Calculated properties

calcite-type aluminium orthoborate, temperature: 300 / r2SCAN / highest principal lattice thermal conductivity (LTC) at 300 K from an r2SCAN phonon BTE calculation: 45.21 W/m·K / isotopically pure average lattice thermal conductivity at 300 K (r2SCAN, BTE): 44.95 W/m·K / fractional four-phonon contribution to the inverse lifetime of heat-carrying phonons at 300 K from Boltzmann transport theory at the r2SCAN level: 3.3 % / cutoff MFP giving half of the total lattice thermal conductivity at 300 K by the BTE with the r2SCAN meta-GGA: 36.5 nm / a-axis lattice thermal conductivity at 300 K (r2SCAN, phonon BTE): 45.21 W/m·K / lattice thermal conductivity along the b axis at 300 K (BTE, r2SCAN): 45.21 W/m·K
lithium titanium tantalum nitride Li8Ti3TaN8 (P-3m1), (0001) face / r2SCAN / γ_surf: 0.32 J/m²
CdZn3B6O13 (R3m), (11-20) surface / r2SCAN / γ_surf: 1.16 J/m²
TiK2TeO6 (Fm-3m), (210) face / r2SCAN / γ_surf: 0.99 J/m²
manganese platinum oxide Mn2PtO6 (P-31m) / r2SCAN+U / shear elastic modulus: 140 GPa / Young's modulus: 353 GPa
Cu8Al (I4/mmm) / r2SCAN / ρ: 8.43 g/cc / E_hull (compound itself excluded from the hull): 6 meV atom⁻¹ / crystal binding energy relative to isolated atoms: 3.95 eV atom⁻¹ / electronic density of states at the Fermi level N(EF): 0.30 per eV per atom
MgZnF4 (I-4m2) / r2SCAN / cell volume per atom: 12.4 Å³ per atom
VFe6Co (I4/mmm) / phonons alone in PBEsol, with the spins held in order, at 300 K / ρph(300 K): 15.83 micro-ohm cm / phonon-limited electron mean free path at 300 K: 11.2 nm
LiPdBe2 (Fm-3m) / r2SCAN / ρ: 5.12 g/cc / E_hull (compound itself excluded from the hull): 83 meV atom⁻¹ / crystal binding energy relative to isolated atoms: 3.59 eV atom⁻¹ / electronic density of states at the Fermi level N(EF): 0.30 per eV per atom
NbMo2 (I4/mmm) / phonons alone in PBEsol, at 300 K, with spin-orbit coupling / electron-phonon resistivity at 300 K (SOC included): 4.73 micro-ohm cm / electron mean free path λ at 300 K (with SOC): 18.3 nm
bixbyite diindium trioxide (Ia-3) / r2SCAN+rVV10 / E_f: -1.91 eV atom⁻¹; vs observed: formation enthalpy = -925.8 kJ/mol, or -1.919 eV/atom (298 K, Kubaschewski thermochemical tables)
Rh2RuTi3SiP2 (Amm2), spin-orbit: if heavy / linear response in r2SCAN / electron-phonon interaction constant λ: 0.54
manganese cobalt arsenide MnCo2As (Fm-3m) / r2SCAN / magnetization M: 1.50 μ_B/atom
Nb2Ta6O13F11 (C2/m) / PBEsol / magnetization M: 0.00 μ_B/atom
CdCrTe2 (I-42d) / r2SCAN / calculated electronic band gap: 0.00 eV
Zn2CdGe3As2P4 (Fdd2) / HSE06 / calculated electronic band gap: 1.65 eV
barium aluminum tin telluride Ba2Al6SnTe12 (P4/n) / r2SCAN / cell volume per atom: 35.2 Å³ per atom
gadolinium yttrium oxide Gd3Y13O24 (P1) / HSE06 / calculated electronic band gap: 5.52 eV
Os4AlSi3 (P4/mmm) / PBEsol / ρ: 14.13 g/cc / E_hull (compound itself excluded from the hull): 17 meV atom⁻¹ / electronic density of states at the Fermi level N(EF): 0.30 per eV per atom
HgAg2SiTe4 (I-4), temperature: 600, bands: hse06, carriers: holes, doping: 19 / r2SCAN's bands fitted to HSE06's (with spin-orbit coupling) / band gap used in the calculation (HSE06 with spin-orbit coupling): 0.88 eV
Ni3Co2Ti4ScLi3Ge5 (P1) / Boltzmann transport with scattering in proportion to the density of states (r2SCAN's bands fitted to HSE06's, with spin-orbit coupling) / Seebeck coefficient α with DOS-proportional scattering at an n-type doping level of 10²¹ cm⁻³ and 600 K: -84 uV/K / thermopower at 600 K for hole doping of 10²¹ cm⁻³ in the DOS scattering model: 120 uV/K
nickel aluminum silicide Ni2Al3Si (P-4m2) / r2SCAN / shear elastic modulus: 65 GPa / Young's modulus: 168 GPa
calcium lutetium hafnium nitride CaLuHf2N4 (P2/m) / r2SCAN / polarization-dependent reflectance difference (633 nm): 3 points / average interband ε2 from 800 to 2500 nm: 0.7 / spectrally averaged (700–1350 nm) volume-normalised absorption of a small nanosphere in water: 36.2 μm² per μm³ / spectrally averaged (400–700 nm) volume-normalised absorption of a small nanosphere in water: 4.1 μm² per μm³
Y3Si5 (P-62m) / r2SCAN / principal plasma energy ratio ħω_p,mid/ħω_p,max: 0.87 / solar absorptance of a flat surface: 44 % / daylight transmittance at a film thickness of 10 nm: 19 % / −ε1/ε2 at 633 nm: 0.00 / spectral reflectance at 633 nm: 57 % / polarization-dependent reflectance difference (633 nm): 0 points